crystal	symmetry	case	functional	result	expt.
SrPt3Ga2	P6/mmm	-	HSE06	mean density of states in a window of roughly ±0.2 eV centred on EF 0.224 states/eV per atom	-
YScAuAg	F-43m	-	r2SCAN	a 7.011 angstrom; calculated density 8.457 g cm⁻³; avg. NN distance rNN 3.036 angstrom	-
BAl2N3	Cmc2_1, No. 36	-	PBEsol	lowest Γ-point phonon frequency excluding acoustic modes (imaginary reported as negative) 267.1 cm-1; average κL at 300 K 102.5 W/(m·K); average κL at 300 K (isotopically pure) 103.7 W/(m·K)	-
CoGaAl2	Cmcm, No. 63	-	r2SCAN	heat of formation -0.2 eV atom⁻¹	-
CuGaSeTe	I2_12_12_1, No. 24	(100) plane strained biaxially by +2.4%	r2SCAN	largest Ga–ligand distance in the first coordination shell 2.631 angstrom; strain perpendicular to the (100) plane -2.693 %	-
GaAlN2	P3m1, No. 156	at 12 GPa	PBEsol	mean atomic volume 10 Å³ per atom	-
Cd2AgAu5	I4/mmm, No. 139	-	r2SCAN	mean density of states in a window of roughly ±0.4 eV centred on EF 0.277 states/eV per atom; Γ-point frequency of the computational cell's topmost phonon branch 150.0 cm-1	-
Ca2SiO4	P2_1/m, No. 11	-	MACE-MPA-0 (machine-learned potential)	lowest Γ-point phonon frequency excluding acoustic modes (imaginary reported as negative) -60.99 cm-1	-
MnCo	Pm-3m	+3.6% biaxial strain in the (110) plane, other dimensions held	r2SCAN	avg. NN distance rNN 2.490 angstrom; shortest Co–neighbor distance in the first coordination shell 2.490 angstrom; largest Co–ligand distance in the first coordination shell 2.549 angstrom	-
YScAu4	C2/m	-	r2SCAN	bulk modulus 117 GPa	-
SrSe	R3m	-	PBEsol	mean atomic volume 30 Å³ per atom	SrSe (Fm-3m): volume = 30.23 Å³/atom (diffraction)
AlNbO4	F-43m, No. 216	-	BLYP	bulk modulus 89 GPa	-